SrPd5 (space group P6/mmm); GGA-PBEsol (remark: without LO-TO splitting); highest zone-center phonon frequency 253 cm⁻¹
beta-cristobalite aluminium orthophosphate (space group F$\bar{4}$3m, cubic); GGA-PBEsol; lowest optical phonon at the zone centre (negative if imaginary) -88.74 cm⁻¹
BaCuSn$_{2}$Ge (space group I4mm, tetragonal); HSE06 hybrid DFT; volume 24.9 Å³ per atom
rocksalt scandium monoselenide; LAK; density of states within about 0.2 eV of the Fermi level 0.630 states/eV per atom; mean Fermi velocity 6.453 10⁵ m/s
RbInBr$_{6}$ (space group P1, triclinic); GGA-PBEsol (remark: without LO-TO splitting); highest zone-center phonon frequency 237 cm⁻¹
Hf$_{4}$AlN$_{2}$Te (space group P$\bar{6}$m2, hexagonal); LAK; density of states within about 0.2 eV of the Fermi level 0.393 states/eV per atom
zincblende cadmium monosulfide (space group F$\bar{4}$3m, cubic), -1% (110) biaxial strain; PET-OMat-S (machine-learned potential); mean lattice thermal conductivity at 300 K 17.39 W/(m K); mean lattice thermal conductivity at 300 K with a single isotope of each element 18.32 W/(m K) [experiment: unstrained CdS (P63mc): thermal conductivity = 20 W/(m K) (300 K, approximate)]
Pt$_{5}$Li (space group C2/m, monoclinic); r2SCAN meta-GGA; density of states within about 0.2 eV of the Fermi level 0.852 states/eV per atom
3R graphite (carbon), -3.6% biaxial (0001) strain at constant perpendicular cell length; r2SCAN+rVV10; calculated band gap 0.00 eV [experiment: unstrained C (diamond): band gap = 5.5 eV (indirect, CVD diamond, EELS)]
Sc$_{2}$NiAl (space group P4/mmm, tetragonal); GGA-PBEsol (remark: without LO-TO splitting); highest zone-center phonon frequency 284 cm⁻¹
orthorhombic caesium tin bromide; r2SCAN meta-GGA; lowest optical phonon at the zone centre (negative if imaginary) -42.70 cm⁻¹
CoGa$_{2}$Se$_{4}$ (space group I$\bar{4}$2m, tetragonal); PBEsol0; volume 23.2 Å³ per atom
YScCu$_{2}$Ga$_{2}$ (space group P$\bar{3}$m1, trigonal); HSEsol; bulk modulus 97 GPa
Sb$_{3}$Se$_{2}$ (space group R$\bar{3}$m, rhombohedral); WC; formation energy -0.14 eV per atom
MgPdCuGa (space group F-43m); SG4; elastic constant C44 70.95 GPa; Poisson's ratio (Hill average) 0.364
Fe$_{2}$Co (space group I4/mmm, tetragonal), under 12 GPa pressure; GGA-PBEsol; volume 10.5 Å³ per atom
hafnium zirconate (space group Cmmm, orthorhombic); r2SCAN meta-GGA; calculated band gap 4.14 eV
InBY$_{4}$Sb$_{6}$ (space group Cm, monoclinic); r2SCAN meta-GGA; mean distance from the B site to its 4 nearest neighbours 2.542 Å
GeIBr$_{2}$ (space group C2/m, monoclinic), under 4 GPa pressure; optB88-vdW (remark: without LO-TO splitting); highest zone-center phonon frequency 308 cm⁻¹
Sc$_{4}$InAl (space group P$\bar{6}$m2, hexagonal); PET-MAD-S 1.6 (machine-learned potential); formation energy -0.42 eV per atom
scheelite-type yttrium vanadate; GGA-PBEsol; bulk modulus 154 GPa [experiment: bulk modulus = 138 GPa (powder, high-pressure XRD)]
AgNaSn$_{2}$Br$_{6}$ (space group R3, rhombohedral); r2SCAN+D3(BJ) (remark: doubtful: it includes the strain energy of another functional's geometry); formation energy -1.08 eV per atom
AlBNP (space group Pmm2, orthorhombic), -2% (010) biaxial strain; HSE06 hybrid DFT; lowest optical phonon at the zone centre (negative if imaginary) 286.8 cm⁻¹
ZnPb3S3Se (space group R3m); r2SCAN meta-GGA; lowest optical phonon at the zone centre (negative if imaginary) -50.40 cm⁻¹
YNbSe$_{4}$ (space group C2/c, monoclinic); r2SCAN meta-GGA; density 5.526 g/cm³; mean distance to the nearest neighbour 2.578 Å; lattice constant a 8.160 Å; lattice constant b 14.16 Å; lattice constant c 6.442 Å; β of the conventional cell 126.5 °
In$_{3}$GaAs$_{4}$ (space group P$\bar{4}$m2, tetragonal), +1.5% (110) biaxial strain; LC-ωPBE; energy relative to the unstrained cell 3.962 meV/atom; mean in-plane stress, positive in tension 1.636 GPa
LiNbPtZn (space group F$\bar{4}$3m, cubic); SCAN; volume 14.2 Å³ per atom
Sr$_{2}$Al$_{2}$Si$_{2}$P$_{5}$N (space group P1, triclinic); r2SCAN meta-GGA; static dielectric constant 13.7
In$_{2}$Ga$_{2}$S$_{3}$Se (space group P3m1, trigonal), under 3 GPa pressure; rVV10 (remark: without LO-TO splitting); highest zone-center phonon frequency 326 cm⁻¹
Na$_{3}$LiSr$_{2}$O$_{4}$ (space group Cm, monoclinic), -2% (100) biaxial strain; GGA-PBEsol; energy relative to the unstrained cell 4.930 meV/atom; mean in-plane stress, positive in tension -2.803 GPa
Ge5Si2C (space group Cmm2), at 16 GPa; GFN1-xTB (tight binding); lowest optical phonon at the zone centre (negative if imaginary) 46.16 cm⁻¹
wurtzite AlAs (space group P63mc); RPA@r2SCAN; energy relative to the zinc blende structure 4.90 meV/atom